Simulation summary

Crystal  Space group  Case  observed  Theory  Remark  V/N [Å³ per atom]
Tl2Y2S3O  Pm  +2% isotropic strain within the (001) plane  -  DFT-PBEsol  -  24.2
ordered PbS0.5Se0.5  Amm2  -  -  rev-vdW-DF2  -  27.4
LiCl  F-43m  -  LiCl (Fm-3m): volume = 17.00 Å³/atom (diffraction)  SevenNet-0 (machine-learned potential)  -  21.1
ordered MoS1.75Se0.25  Cm  -  -  GFN1-xTB (tight binding)  doubtful: it relaxed to a cell whose proportions differ from the given one's by over 8%  18.2
ZrV2TaSi8  C222  -  -  PET-OMat-S (machine-learned potential)  -  14.3
KBrF4  I4/mcm  -  volume = 17.63 Å³/atom (diffraction)  PET-MAD-S 1.6 (machine-learned potential)  -  17.5
ZrNbN2  P-6m2  -  -  DFT (LDA)  -  10.9
GdRh3B  Pm-3m  -  volume = 14.64 Å³/atom (diffraction)  DFT (r2SCAN)  -  14.8
Ti2CN  P-3m1  uniaxial strain ε = +0.75% along [0001]  -  MACE-MPA-0 (machine-learned potential)  -  9.9
ordered Zr0.75Hf0.25O2  R-3m  P = 10 GPa  -  DFT-PBEsol  -  10.4
ZrGe2SiO8  Cmmm  -0.8% biaxial strain in the (001) plane  -  rigid-ion Morse (force field)  -  9.9
Rb2CaZnF6  P4/mmm  -  -  DFT-PBE  -  16.6
Bi3Sb2Te5  R-3m  uniaxial strain ε = +2% along [0001]  -  PET-OMAD-S (machine-learned potential)  -  31.2
MgAu2SiS4  Pmn21  -  -  PET-OMat-S (machine-learned potential)  -  23.4
wurtzite MgTe  -  -  volume = 33.00 Å³/atom (diffraction)  DFT-PBEsol  -  33.4
MoReTe4  P-6m2  -  -  rev-vdW-DF2  -  25.5
Sn3N4  I-43d  -  -  DFT-PBEsol  -  14.6
Co9S8  Fm-3m  +2% isotropic strain within the (001) plane  unstrained Co9S8 (Fm-3m): volume = 14.39 Å³/atom (diffraction)  DFT (r2SCAN)  -  13.8
Ca2NH  P-3m1  -  Ca2NH (Fd-3m): volume = 16.28 Å³/atom (293 K, diffraction)  DFT-PBE  -  16.5
KMnF3  P4/mmm  -  KMnF3 (Pm-3m): volume = 14.70 Å³/atom (298 K, diffraction)  MACE-MPA-0 (machine-learned potential)  -  15.6
YFe2  Fd-3m  -  -  SevenNet-0 (machine-learned potential)  -  16.2
MnVSi2  P21  -  -  MACE-MPA-0 (machine-learned potential)  -  12.5
Ga2Al5As7  C2  +1.5% isotropic strain within the (100) plane  -  DFT-PBEsol  -  23.4
GeSc2Se2Te2  I-4m2  uniaxial strain ε = +1.5% along [100]  -  DFT (r2SCAN)  -  26.9
ordered Cd0.5Zn0.5O  I41/amd  -  -  optB88-vdW  -  11.7
In2GaAl3P6  Cm  uniaxial strain ε = +2% along [010]  -  PET-OMat-S (machine-learned potential)  -  22.8
AgAuTe  Fddd  -  -  PET-OMAD-S (machine-learned potential)  -  25.6
InTe  R3m  -  InTe (Fm-3m): volume = 29.22 Å³/atom (diffraction)  PET-OMat-S+D3(BJ) (machine-learned potential)  -  35.2
Co2PtNi2  R3m  +2.4% isotropic strain within the (11-20) plane  -  EAM (force field)  -  12.1
ordered Mg0.5Cd0.5Se  P3m1  -  -  vdW-DF2  -  30.5
Mo4S5Se3  P3m1  -  -  PBE+D3(BJ)  -  18.2
NbTiIr4  F-43m  -  -  PET-MAD-S 1.6 (machine-learned potential)  -  16.0